{"compound": "Rh2PtCu3", "space_group": "Amm2, no. 38", "system": "[100], [010] shear strain component = +6.75%", "method": "DFT-PBEsol", "theoretical E_gap [eV]": 0.00}
{"compound": "RbCaAt3", "space_group": "P63/mmc, no. 194", "method": "r2SCAN+D3(BJ)-ATM", "ΔEf [eV/atom]": -1.79}
{"compound": "HfZn2", "space_group": "P6/mmm, no. 191", "method": "DFT (r2SCAN)", "calculated density [g/cm^3]": 10.38, "mean distance to the closest neighbouring atom [Å]": 2.616, "cell length a [Å]": 4.268, "unit-cell edge length c [Å]": 3.137, "mean bond length between the Zn site and its 3 nearest neighbours [Å]": 2.464}
{"compound": "La4C3", "space_group": "I-43d", "method": "DFT-PBEsol", "ΔEf [eV/atom]": 0.05}
{"compound": "rock-salt CdS", "space_group": "Fm-3m", "experiment": "CdS (F-43m): volume = 24.81 Å³/atom (diffraction)", "method": "DFT (LDA)", "V/N [Å^3/atom]": 19.5}
{"compound": "Ba2PtAl2", "space_group": "R-3m", "method": "DFT-PBEsol", "mean density of states in a window of roughly ±0.2 eV centred on EF [states/eV per atom]": 1.011, "single-crystal elastic constant C11 [GPa]": 86.87, "single-crystal elastic constant C12 [GPa]": 33.42, "single-crystal elastic constant C13 [GPa]": 3.68, "single-crystal elastic constant C33 [GPa]": 28.71, "single-crystal elastic constant C44 [GPa]": -7.49}
{"compound": "wurtzite CdO", "space_group": "P63mc", "experiment": "CdO (Fm-3m): volume = 12.95 Å³/atom (diffraction)", "method": "DFT (r2SCAN)", "V/N [Å^3/atom]": 16.2}
{"compound": "ordered Ga0.5Al0.5BN2", "space_group": "R3m, no. 160", "system": "pressurized to 6 GPa", "method": "DFT (r2SCAN)", "remark": "without LO-TO splitting", "highest optical phonon frequency at Γ [cm⁻¹]": 1183}
{"compound": "Cr2Pt", "space_group": "Fd-3m, no. 227", "method": "hybrid DFT (HSE06)", "νH": 0.355, "longitudinal wave velocity of the polycrystalline aggregate [km/s]": 5.474, "transverse sound velocity vt of the polycrystalline aggregate [km/s]": 2.597, "θD^el [K]": 376.1}
{"compound": "CaO2", "space_group": "Immm, no. 71", "system": "pressurized to 10 GPa", "method": "vdW-DF-cx", "V/N [Å^3/atom]": 11.7}
{"compound": "CsRbGe2F6", "space_group": "Pm", "method": "DFT-PBEsol", "theoretical direct band gap [eV]": 3.598}
{"compound": "NaAlVO4", "space_group": "I-4, no. 82", "method": "hybrid DFT (HSE06)", "theoretical E_gap [eV]": 2.56}
{"compound": "CoNiGeSi", "space_group": "Pmc21, no. 26", "method": "DFT-PBEsol", "remark": "without LO-TO splitting", "highest optical phonon frequency at Γ [cm⁻¹]": 406}
{"compound": "TiIrCoAl", "space_group": "F-43m", "method": "TPSS", "mean density of states in a window of roughly ±0.2 eV centred on EF [states/eV per atom]": 0.316, "mean Fermi speed [10⁵ m/s]": 3.867, "spin polarization ratio near the Fermi energy [%]": 99.72, "highest spin moment of any atom [Bohr magnetons]": 1.021}
{"compound": "ZnN6", "space_group": "P21/c, no. 14", "system": "+2% biaxial strain parallel to (001)", "method": "r2SCAN+D3(BJ)", "energy relative to the unstrained structure [meV atom⁻¹]": 1.420, "mean in-plane stress σ∥ (positive = tensile) [GPa]": 0.837}
{"compound": "ZrTiGe", "space_group": "P4/nmm", "method": "vdW-DF2", "V/N [Å^3/atom]": 19.3}
{"compound": "Ti6IrSb", "space_group": "Pm-3", "method": "optB88-vdW", "mean density of states in a window of roughly ±0.4 eV centred on EF [states/eV per atom]": 1.293, "G_Hill [GPa]": 33.98, "Hill Young's modulus EH [GPa]": 94.37, "largest normal-mode wavenumber at the simulation cell's Brillouin-zone center [cm⁻¹]": 301.9, "νH": 0.389, "longitudinal wave velocity of the polycrystalline aggregate [km/s]": 4.995}
{"compound": "La2Ni3Ge", "space_group": "P-6m2, no. 187", "method": "DFT (r2SCAN)", "phonon-limited basal-plane resistivity at 300 K [micro-ohm cm]": 31.70, "ρph(300 K) along c [micro-ohm cm]": 75.82, "electron-phonon coupling constant λ": 0.280, "electron mean free path λ (300 K) [nm]": 5.767}
{"compound": "ZnTe", "space_group": "F-43m", "experiment": "band gap = 2.26 eV (cubic, 300 K)", "method": "TASK", "theoretical E_gap [eV]": 2.60}
{"compound": "ordered Sn0.125Si0.875", "space_group": "P-4m2, no. 115", "method": "PET-OMAD-S (machine-learned potential)", "V/N [Å^3/atom]": 21.6}
{"compound": "La2H2Te2SeS", "space_group": "Pm, no. 6", "method": "DFT (r2SCAN)", "transverse sound velocity vt of the polycrystalline aggregate [km/s]": 1.794, "θD^el [K]": 197.6}
{"compound": "Cs2BaMg2S4", "space_group": "C2/m", "method": "DFT (LDA)", "ΔEf [eV/atom]": -1.62}
{"compound": "Nb2BC", "space_group": "Amm2, no. 38", "method": "RPA@PBEsol", "remark": "doubtful: it includes the strain energy of another functional's geometry", "ΔEf [eV/atom]": -0.40}
{"compound": "BN", "space_group": "Fmm2, no. 42", "method": "r2SCAN+rVV10", "maximum first-shell N–neighbour separation r_max [Å]": 1.445}